First-principles data

[vdW-DF3-opt1] Sn4SiGe5 (Imm2): density of states N(E) averaged over approximately E_F ± 0.2 eV = 0.092 states/eV per atom
[BEEF-vdW] La2Ag2SiZn (P3m1), in the unit cell of La2Ag2SiSn: density of states N(E) averaged over approximately E_F ± 0.2 eV = 1.052 states/eV per atom
[MACE-MPA-0 (machine-learned potential)] LiMn2GaO4 (I-42m) (remark: not the ground state; without LO-TO splitting): highest-frequency Γ mode without LO–TO splitting = 580 1/cm
[SevenNet-0 (machine-learned potential)] body-centered cubic niobium, ε_biax = -2% in the (001) plane: mean atomic volume = 18 Å³/atom; vs experimental value: unstrained Nb (Im-3m): volume = 18.07 Å³/atom (diffraction)